{"formula": "In2O3", "sg": "R-3", "case": "(11-20)-oriented surface, 11.1 Å film", "xc": "r2SCAN+D3(BJ)-ATM", "calculated Eg^dir [eV]": 1.474, "measured": "bulk In2O3 (bixbyite, Ia-3): band gap 2.9 eV (direct)"}
{"formula": "CsF5Pb2", "sg": "I4/mmm", "case": "(100)-oriented surface, 7.1 Å film", "xc": "HSEsol", "remark": "doubtful: the cell's symmetry or starting geometry may have kept it from a lower structure", "calculated Eg^dir [eV]": 3.365}
{"formula": "ordered MoS0.5SeTe0.5", "sg": "Cm", "case": "two-dimensional crystal, 1 layer", "xc": "HSE06+D3", "calculated Eg^dir [eV]": 1.936}
{"formula": "Cs2SnBr4I2", "sg": "I4/mmm", "xc": "hybrid DFT (HSE06)", "calculated Eg^dir [eV]": 1.941, "measured": "Cs2SnBr4I2 (alloy, Fm-3m): band gap 1.63 eV (film, from diffuse reflectance spectra)"}